According to r²SCAN, MnLaNP (P4/nmm) (-1.5% biaxial strain in the (001) plane) has a net moment of 0.47 μB/atom.
At the r²SCAN level, PtCo4Mn (P2/m) (+1.5% uniaxial strain along [100]) shows a net moment of 1.87 μB/atom.
According to r²SCAN, U2Rh2Ga (P4/mbm) has a net moment of 0.77 μB/atom.
At the HSE level, MnVBaP2 (I-4m2) (-2.25% biaxial strain in the (001) plane) (remark: doubtful) shows a net moment of 0.40 μB/atom.
At the GGA-PBEsol level, triple perovskite barium cobalt tantalate shows a net moment of 0.20 μB/atom. As measured, it has a saturation moment per atom of 0.1033 μB (hexagonal (trigonal) triple perovskite, powder, 2.1 K, magnetisation isotherm).
At the DFT-LDA level, Cu2Pd5Cr (I4/mmm) (remark: not the ground state) shows a net moment of 0.35 μB/atom.
According to SCAN+rVV10, MnCdSSe (Pmm2) (spins alternating (010) planes) has a net moment of 0.00 μB/atom.
According to GGA-PBEsol, L12 Pd3Fe (Pm-3m) has a net moment of 1.08 μB/atom. Experiment gives it a saturation moment per atom of 1 μB (Cu3Au type, approximate value).
At the r²SCAN level, terbium oxysulfide (I4/mmm) shows a net moment of 2.40 μB/atom.
According to DFT-LDA, Ru3TiBa4O12 (R-3m) (at 7.5 GPa) has a net moment of 0.00 μB/atom.
According to MVS, Pd5Co (P-6m2) (+1.6% biaxial strain in the (0001) plane, other dimensions held) has a net moment of 0.65 μB/atom.
At the rSCAN level, FePt6Ag (P4/mmm) shows a net moment of 0.63 μB/atom.
At the r²SCAN level, CuEuSF (P4/nmm) shows a net moment of 1.75 μB/atom.
At the GGA-PBEsol level, Ag3Fe (Pm-3m) (remark: not the ground state) shows a net moment of 0.73 μB/atom.
According to GGA-PBEsol, Ga4Ir3Mn (Im-3m) (remark: not the ground state) has a net moment of 0.13 μB/atom.
At the AM05 level, iron digermanide (P4/mmm) (spins alternating (001) planes) shows a net moment of 0.00 μB/atom.